Calculated properties

Zn2SrF6 [P-31m], uniaxial [1-100] strain of -2%; GGA-PBEsol; low-frequency dielectric constant 7.9
Ca4Si2SeS7 [Pm]; GGA-PBEsol; low-frequency dielectric constant 12.1
Hf3N4 [C2/m], biaxial ε∥ = -1.5%, (001) plane; r²SCAN (remark: doubtful); low-frequency dielectric constant 37.9 [observed: Hf3N4 (amorphous): static permittivity 30 (film, grown by atomic layer deposition)]
AgBC4N4 [P-43m], uniaxial [111] strain of +0.75%; r²SCAN; low-frequency dielectric constant 3.1
Mg2Zn2S3O [Cm]; GGA-PBEsol; low-frequency dielectric constant 11.4
Sb3GaS3Se3 [R3]; GGA-PBEsol (remark: doubtful); low-frequency dielectric constant 47.8
orthorhombic YLaO3, under 3 GPa; GGA-PBEsol; low-frequency dielectric constant 40.0 [observed: YLaO3 (Pnma): static permittivity 29 (film, La2O3 and Y2O3 combined 1:1)]
LuFrO2 [P6_3/mmc]; r2SCAN+D3(BJ); low-frequency dielectric constant 18.5
BaLaAuS3 [Cmcm]; GGA-PBEsol; low-frequency dielectric constant 16.8
Cs2RbSbF6 [R3]; GGA-PBEsol; low-frequency dielectric constant 8.9
ScZn2NO2 [Cmc2_1]; GGA-PBEsol; low-frequency dielectric constant 11.7
Sr2RbO6At [R-3]; r2SCAN+D3(BJ)-ATM; low-frequency dielectric constant 9.1
rutile GeO2 [P42/mnm], +1.8% shear strain between [001] and [100]; SOGGA; low-frequency dielectric constant 13.9 [observed: unstrained GeO2 (P42/mnm): static permittivity 14.5 (single crystal, in the basal plane, infrared reflectance)]
PtRbCsH2 [R3m]; DFT-LDA; low-frequency dielectric constant 6.0
Cu2SrSiS4 [I-42m], biaxial ε∥ = +3.6%, (001) plane; r2SCAN+D3(BJ)-ATM; low-frequency dielectric constant 11.1
ScRbO2 [P6_3/mmc], uniaxial [1-100] strain of +1%; GGA-PBEsol; low-frequency dielectric constant 18.9
ordered AlP0.2As0.8 [Imm2]; GGA-PBEsol; low-frequency dielectric constant 11.3
Cs2LiAlH6 [P-3m1]; GGA-PBEsol; low-frequency dielectric constant 7.9
Cd3BeS4 [P-43m]; r2SCAN+D3(BJ)-ATM; low-frequency dielectric constant 8.9
PtN2 [Pa-3], -0.75% uniaxial strain along [001]; GGA-PBEsol; low-frequency dielectric constant 19.1
Th2N2Se [P-3m1]; r²SCAN; low-frequency dielectric constant 21.5
AgTeO [P1], -3% equibiaxial strain in (001), other strain components zero; r²SCAN; low-frequency dielectric constant 15.0
HfSc2SrO6 [P-3m1]; GGA-PBEsol; low-frequency dielectric constant 18.8
orthorhombic AlYO3, uniaxial [100] strain of -1.2%; r2SCAN+D3(BJ); low-frequency dielectric constant 16.5 [observed: unstrained AlYO3 (Pnma): static permittivity 16 (298 K)]